* ordered Sc₀.₇₅Al₀.₂₅N (Pmmm, no. 47): DFT (r2SCAN) (remark: doubtful: two programs disagree under PBEsol) lowest optical-branch frequency at the BZ center (negative for an imaginary mode) -89.81 cm-1
* PtPdSi2 (Pmn21): DFT (r2SCAN) density of electronic states g(E) within roughly 0.2 eV on either side of the Fermi level 0.249 states/eV per atom
* PtCo (P6₃/mmc, no. 194), magnetic moments reversed on every other (0001) plane: DFT (LDA) computed bandgap energy 0.00 eV; vs measured: PtCo (phase not stated): band gap = 0 eV (metallic, no gap)
* GeBiInS₄, nanosheet: DFT (r2SCAN) (remark: doubtful) electron affinity (EA) 5.53 eV
* D03 GaMn₃: DFT-PBEsol (remark: not the ground state) volume 11.3 A^3/atom
* Bi₂InTlF₈ (Cm, no. 8), +1% axial strain in the [100] direction: DFT-PBE cell parameter a 8.139 Å, b 8.151 Å, c-axis lattice parameter 8.118 Å, volumetric mass density 5.483 g/cm³, average distance from each atom to its closest neighbor 2.305 Å, minimum first-shell distance around F 2.172 Å
* Zr2SSeTe2 (P3m1), -2% uniaxial strain along [1-100]: PBE+D3(BJ) volume 26.0 A^3/atom
* Sc2Ge2Te5 (P-3m1): DFT (LDA) electron effective mass m* 0.44 m_0
* RbInS2 (I-42d), at 4.5 GPa: DFT-PBEsol dilatation ΔV/V -14.42 %
* aluminium (I-43d, no. 220): rSCAN volume 17.2 A^3/atom; vs measured: Al (Fm-3m): volume = 16.41 Å³/atom (diffraction)
* BaSr2O3 (P-3m1), -2% uniaxial strain along [0001]: DFT-PBEsol lowest optical-branch frequency at the BZ center (negative for an imaginary mode) 69.76 cm-1
* Sb₂V₂P₃Cl₃ (Pmm2, no. 25), P = 1 GPa: DFT-PBEsol volume 21.0 A^3/atom
* hcp Pd (P63/mmc): GFN1-xTB (tight binding) lowest optical-branch frequency at the BZ center (negative for an imaginary mode) 59.29 cm-1
* AsSbSTe₂, nanosheet, biaxial in-plane strain ε = -1.5%: DFT-PBEsol mh* (harmonic average over directions) 0.198 m_0, elastic strain energy 3.820 meV atom⁻¹, average in-plane stress (tensile positive) -1.503 N/m
* InGa2As2Sb (I-4m2): DFT (r2SCAN) (remark: without LO-TO splitting) highest-frequency Γ mode without LO–TO splitting 242 cm-1
* Cd₂MgSeTe₂ (Cm, no. 8), +1.5% axial strain in the [010] direction: r2SCAN+D4 elastic strain energy 0.877 meV atom⁻¹, uniaxial stress (tension positive) 0.599 GPa
* MoWS₂Se₂, nanosheet, uniaxially strained by +0.8% along a shortest lattice vector: DFT-PBE elastic strain energy 0.624 meV atom⁻¹, σ2D (uniaxial, tensile positive) 0.932 N/m
* diamond (carbon): GLLB-SC computed smallest direct gap 6.992 eV; vs measured: smallest direct gap = 7.3 eV (ultraviolet reflectance with Kramers-Kronig analysis)
* PbAsO₃ (Fm-3m, no. 225), P = 4 GPa: MACE-MPA-0 (machine-learned potential) volume 12.9 A^3/atom
* Ruddlesden-Popper Zr₂Ba₃S₇ (I4/mmm, no. 139): HSE03 computed bandgap energy 1.08 eV; vs measured: Zr2Ba3S7 (P42/mnm): band gap = 1.28 eV (single crystal, 295 K, photoluminescence peak)
* YAlBN3 (P-3m1): r2SCAN+rVV10 density of electronic states g(E) within roughly 0.4 eV on either side of the Fermi level 0.255 states/eV per atom
* Ba2ZrTiO6 (Pmm2), -2% biaxial strain in the (001) plane: DFT-PBEsol (remark: doubtful) mh* (harmonic average over directions) 1.264 m_0
* molybdenum(IV) selenide, nanosheet, +2.4% in-plane uniaxial strain perpendicular to the shortest lattice vector: HSE06@PBE computed smallest direct gap 1.798 eV
* Sc2Se2Te, sheet, +3.6% biaxial strain in its plane: DFT (r2SCAN) mh* (harmonic average over directions) 0.227 m_0, elastic strain energy 22.91 meV atom⁻¹, average in-plane stress (tensile positive) 3.458 N/m